Simulation summary

With DD-RSH-CAM, we obtain for AuSrSF [P4/nmm, No. 129] a calculated band gap of 2.00 eV.
With PBEsol+D3(BJ), we obtain for GaAl2PAs2 [P3m1] (at 4 GPa) a calculated smallest direct gap of 1.850 eV.
Calculations on intermetallic Nb3Ta4Mo [P4/mmm, No. 123] with PET-OMat-S (machine-learned potential) yield a shear modulus (Hill average) of 26.88 GPa, a Young's modulus (Hill average) of 76.94 GPa, an elastic constant C11 of 252.3 GPa, an elastic constant C12 of 158.8 GPa, an elastic constant C13 of 153.7 GPa and an elastic constant C33 of 248.7 GPa.
Calculations on magnesium mercury zinc telluride (MgHg2ZnTe4) [R3m, No. 160] with MACE-MPA-0 (machine-learned potential) yield a bulk modulus of 36 GPa.
Calculations on D022 TaPd3 [I4/mmm] with DFT (PBEsol) yield a volume of 14.9 Å³/atom. Experiment gives it a volume of 15.01 Å³/atom (diffraction).
With r2SCAN meta-GGA, we obtain for AlYCO [P63mc, No. 186] a volume of 13.4 Å³/atom.
With PBEsol+U, we obtain for MgBeZn4Se6 [P3m1] a calculated band gap of 2.00 eV.
With SOGGA, we obtain for scandium indium gallium nitride (Sc2InGaN4) [Pm, No. 6] a lowest optical phonon at the zone centre (negative if imaginary) of 101.7 cm⁻¹.
Calculations on Mo2SnS5Se [Cm, No. 8] ((001) in-plane biaxial strain of -2%) with rVV10 (remark: without LO-TO splitting) yield a highest zone-center phonon of 430 cm-1.
Calculations on chalcopyrite SnCdSb2 ((100) in-plane biaxial strain of +2.4%) with r²SCAN+rVV10 yield an energy relative to the unstrained cell of 6.411 meV/atom and a mean in-plane stress, positive in tension of 1.226 GPa.
With DFT (PBEsol), we obtain for intermetallic Sc3YAl8 [P3m1, No. 156] a formation energy of -0.50 eV/atom.
With DFT-LDA, we obtain for ordered Zr2Sn0.75Ge0.25 [I4mm, No. 107] a density of states within about 0.4 eV of the Fermi level of 0.814 states/eV per atom.